Computed values

Pd2Co7Sn3 intermetallic [#156] was studied in WC, where its near-Fermi-level density of states (DOS, window half-width ≈ 0.4 eV) equals 1.196 states/eV per atom, its degree of spin polarisation around EF equals -63.17 % and its largest single-site spin moment (m_max) equals 1.690 μ_B. the iron zirconium silicide Fe2ZrSi2 [#139] (biaxial ε∥ = -1.2%, (001) plane) was studied in DFT (PBEsol), where its mean atomic volume equals 13.4 Å³/atom. SnGe9Si2 [#156] (biaxial ε∥ = +2.4%, (0001) plane) was studied in HSE06 hybrid DFT, where its calculated band-gap energy equals 0.00 eV. Within DFT-LDA, the hafnium tungsten oxide HfWO5 [#31] (biaxial ε∥ = +1%, (010) plane) is found to have an avg. in-plane stress (+ = tension) of 4.191 GPa. TiMoCo3Al3 intermetallic [#166] was studied in r2SCAN meta-GGA, where its near-Fermi-level density of states (DOS, window half-width ≈ 0.2 eV) equals 0.677 states/eV per atom, its degree of spin polarisation around EF equals -25.80 % and its largest single-site spin moment (m_max) equals 1.636 μ_B. Within HSE06+D4, Cu3PS2Se2 [#5] (shear strain of +2.25% between the [100] and [010] directions) is found to have a calculated band-gap energy of 1.32 eV. Within DFT-LDA, the scandium yttrium aluminum oxide ScYAl2O6 [#164] ((0001) plane strained biaxially by -3%, remaining dimensions unchanged) is found to have a calculated band-gap energy of 4.03 eV. Within r2SCAN meta-GGA, Hf2Zn intermetallic [#139] is found to have a calculated band-gap energy of 0.00 eV. Within MACE-MPA-0 (machine-learned potential), TiSnSi2O8 [#143] (external pressure of 3 GPa) is found to have a mean atomic volume of 17.8 Å³/atom. Within DFT (PBE), In [Pm-3m] (at 1 GPa) is found to have a mean atomic volume of 28.6 Å³/atom. Experimentally, In (I4/mmm) at ambient pressure has a volume of 25.49 Å³/atom (diffraction). Within PET-OMat-S (machine-learned potential), FeNiSn2 intermetallic [#191] is found to have a second-order elastic constant C44 of 47.86 GPa, a ν (Hill average) of 0.292, a longitudinal wave speed cL in a polycrystal of 4.418 km/s, an aggregate shear-wave velocity VS of 2.393 km/s and an elastic-constant Debye temperature TD of 304.5 K. Within r2SCAN meta-GGA, Zr2N2O [#12] is found to have an energy per atom referenced to the P21/m structure of -45.82 meV/atom. Within r2SCAN meta-GGA, HfGeTiO6 [#44] is found to have a calculated band-gap energy of 0.90 eV. Within DFT (PBEsol), MgCd2ZnSe4 [Imm2] is found to have a mean atomic volume of 26.2 Å³/atom. LaTiO2S [#123] was studied in WC, where its near-Fermi-level density of states (DOS, window half-width ≈ 0.2 eV) equals 0.393 states/eV per atom. Within DFT (PBE), LaCo2GeSi [I4mm] (-0.75% biaxial strain in the (110) plane) is found to have a mean atomic volume of 16.5 Å³/atom.